Crystal, Space group, Case, experiment, Theory, Remark, Result
beta-LiAsSe₂, -, "(0 1 0) surface, thickness t = 8.1 Å", bulk LiAsSe2 (Cc): optical gap 1.06 eV (at an unstated temperature), DFT-PBEsol, -, theoretical band gap Eg 0.69 eV
KLiTa₂O₆, "R3, No. 146", "W substituting for Ta (site 2 of 2), 1 out of 8", -, PW91, doubtful, total magnetic moment per cell 0.333 μB; maximum site-projected spin moment 0.144 μB
Pb₇S₆Se, "C2/m, No. 12", "(1 1 0) surface, thickness t = 8.3 Å", -, DFT-PBE, -, ionisation energy 4.74 eV
W3MoS8, Pmm2, "As substituting for S (site 1 of 4), 1 in 16", -, PBE+D3(BJ), -, ΔE_sub 2.11 eV
wurtzite AlN, P63mc, "C substituting for N, 12.5% C", -, TPSS, -, total magnetic moment per cell 1 μB; maximum site-projected spin moment 0.392 μB
orthorhombic LaScO3, Pnma, "(100) surface, 5.8 Å film", -, DFT-PBEsol, -, EA 2.01 eV
Hf2Ti2NbC3N2, Imm2, -, -, DFT (LDA), doubtful: it includes the strain energy of another functional's geometry, "E_mix (ref. Hf₂Ti₂NbN₅ and Hf₂Ti₂NbC₅, both Imm2) -41.15 meV per atom"
Ga₃AlP₃As, "R3m, No. 160", "neutral P on the As site, 32-atom simulation cell", -, PBEsol+D3(BJ), -, theoretical largest Eg near the Fermi energy 1.330 eV; theoretical HOMO-LUMO gap 1.330 eV
SnSiGe₂, "I4̄2d, No. 122", -, -, DFT-PBEsol, -, theoretical smallest valence-to-conduction band gap at the same k-point 0.408 eV
TaNb3C4, P-6m2, "Sb substituting for Nb (site 2 of 2), 1 in 12", -, DFT-PBEsol, -, electronic DOS in a window of about ±0.4 eV centered on the Fermi energy 0.347 states/eV per atom
CsLiTeO₄, "I4̄, No. 82", "(1 0 0) surface, thickness t = 15.1 Å", -, PBE+D3(BJ), -, EA 4.08 eV
SnSi₃O₈, "P2, No. 3", -, -, DFT-r2SCAN, -, conduction-band effective mass 0.38 mₑ
Na₄Se₅S, "Cm, No. 8", -, -, vdW-DF-cx, doubtful, conduction-band effective mass 0.37 mₑ
LiAg₃, "Fmmm, No. 69", -, -, DFT-PBEsol, -, electronic DOS in a window of about ±0.4 eV centered on the Fermi energy 0.279 states/eV per atom
WSeS, "P6̄m2, No. 187", "As substituting for S (site 1 of 2), 1 out of 12", -, DFT-PBE, doubtful, total magnetic moment per cell 0.106 μB; maximum site-projected spin moment 0.031 μB
layered LiTiO₂, -, "Bi substituting for Ti, 14.3% Bi-doped", -, DFT-PBEsol, doubtful, electronic DOS in a window of about ±0.4 eV centered on the Fermi energy 0.426 states/eV per atom
Pb₂ZrTiO₆, "P4/mmm, No. 123", -, "PbZr0.5Ti0.5O3 (alloy): shear modulus 30 GPa (ceramic, sample possibly porous)", DFT-r2SCAN, -, VRH shear modulus G 94.65 GPa; Hill-averaged Young's modulus 242.2 GPa; c11 309.1 GPa; c12 136.5 GPa; c13 107.5 GPa; c33 326.5 GPa
In3Ga2As5, Imm2, "(100) surface, 4.2 Å film", -, DFT-PBEsol, -, EA 3.70 eV
Rh₃Pb₂Se₂, "R3̄m, No. 166", "Te substituting for Se, 1 out of 8", -, DFT-PBEsol, -, a-axis lattice constant 5.727 angstrom; c-axis length 14.54 angstrom; ⟨d⟩ from the doped site to its 3 NNs 2.557 angstrom; relative variation of the volume per atom 1.139 %
beta-BiI, C2/m, "S substituting for I (site 2 of 2), 1 in 12", -, r2SCAN+D3(BJ)-ATM, doubtful, total magnetic moment per cell 0.000 μB; maximum site-projected spin moment 0.000 μB
BaSrMgWO6, F-43m, -, -, DFT-PBE, -, theoretical band gap Eg 2.85 eV
ScBi₃O₄Se₂, "Amm2, No. 38", -, -, DFT-PBEsol, -, mh* (harmonic average over directions) 0.678 mₑ; maximum zone-centre vibrational frequency of the computational cell 556.6 cm^-1
ScAuSi, "P6̄m2, No. 187", "(112̄0) surface, thickness t = 6.3 Å", -, PET-OMAD-S (machine-learned potential), -, surface energy 1.54 J/m2
InAlP₂, "Cm, No. 8", "(0 1 0) surface, thickness t = 8.0 Å", "In0.5Al0.5P (zincblende random alloy, F-43m): smallest direct gap 2.6 eV (film, low-temperature optical absorption)", HSE06@PBE, -, theoretical smallest valence-to-conduction band gap at the same k-point 2.536 eV